{"formula": "ZrSn2O6", "sg": "P-31m, no. 162", "xc": "rigid-ion Morse (force field)", "cell volume per atom [Å³/atom]": 12.1}
{"formula": "gamma-TiAl", "sg": "P4/mmm, no. 123", "xc": "r²SCAN", "electronic DOS in a window of about ±0.2 eV centered on the Fermi energy [states/eV per atom]": 0.806, "mean Fermi speed [10⁵ m/s]": 4.043, "directionally averaged bare plasma frequency [eV]": 4.988, "free-carrier plasma energy in the ab plane [eV]": 5.183, "intraband plasma frequency ωp (E ∥ c) [eV]": 4.573, "product of resistivity and electron mean free path, averaged over directions [10⁻¹⁶ Ω m²]": 9.148}
{"formula": "Ca2Ag3Sn", "sg": "R-3m, no. 166", "xc": "optB88-vdW", "remark": "doubtful: it includes the strain energy of another functional's geometry", "E_f [eV/atom]": -0.39}
{"formula": "BaRhIrAl2", "sg": "I-4m2, no. 119", "xc": "PBEsol", "elastic tensor component C33 [GPa]": 89.49, "elastic tensor component C44 [GPa]": 36.22, "directionally averaged bare plasma frequency [eV]": 2.596, "free-carrier plasma energy in the ab plane [eV]": 2.615, "product of resistivity and electron mean free path, averaged over directions [10⁻¹⁶ Ω m²]": 39.23, "bulk resistivity × MFP, basal plane [10⁻¹⁶ Ω m²]": 40.80}
{"formula": "Zr2C", "sg": "P-31m", "xc": "HSE06", "electronic DOS in a window of about ±0.2 eV centered on the Fermi energy [states/eV per atom]": 0.747}
{"formula": "ZrNiCuIn", "sg": "F-43m, no. 216", "xc": "HSE06", "bulk modulus B [GPa]": 137}
{"formula": "Ag2Cu3Ge", "sg": "R-3m, no. 166", "xc": "r²SCAN", "phonon resistivity ρph perpendicular to c at room temperature [micro-ohm cm]": 14.44, "c-axis resistivity due to electron-phonon scattering at room temperature [micro-ohm cm]": 9.122, "electron-phonon coupling constant λ": 0.436, "electron MFP at room temperature [nm]": 9.527}
{"formula": "Ge3S4Se2", "sg": "P3m1, no. 156", "xc": "r²SCAN+rVV10", "remark": "without LO-TO splitting", "maximum zone-center phonon frequency (no LO-TO splitting) [cm⁻¹]": 396}
{"formula": "IrIn2", "sg": "I4/mcm", "xc": "r²SCAN", "lowest optical-branch frequency at the BZ center (negative for an imaginary mode) [cm⁻¹]": 67.68}
{"formula": "Rb2NaCe3S6", "sg": "C2/m, no. 12", "xc": "SOGGA11", "cell volume per atom [Å³/atom]": 29.6}
{"formula": "Li2InGaSe4", "sg": "I-4", "case": "+3% uniaxial strain along [001]", "xc": "PBEsol", "cell volume per atom [Å³/atom]": 24.5}
{"formula": "Mg2LuAg", "sg": "F-43m, no. 216", "xc": "PBEsol", "remark": "without LO-TO splitting", "maximum zone-center phonon frequency (no LO-TO splitting) [cm⁻¹]": 255}
{"formula": "Cu4Zn3Al", "sg": "I4/mmm", "xc": "HSE06", "bulk modulus B [GPa]": 114}
{"formula": "NbTa4Mo", "sg": "P3m1", "xc": "PET-OMat-S (machine-learned potential)", "bulk modulus B [GPa]": 192}
{"formula": "MgGa2Se4", "sg": "P-42m", "xc": "DD-r²SCANH", "calculated minimum vertical band gap [eV]": 2.721, "experiment": "MgGa2Se4 (defect chalcopyrite-like, tetragonal, I-4): band gap = 2.96 eV (powder, 300 K, UV-Vis-NIR diffuse reflectance)"}
{"formula": "Cu2CdSiSeTe3", "sg": "Cm, no. 8", "xc": "r²SCAN+SOC", "calculated energy gap [eV]": 0.56}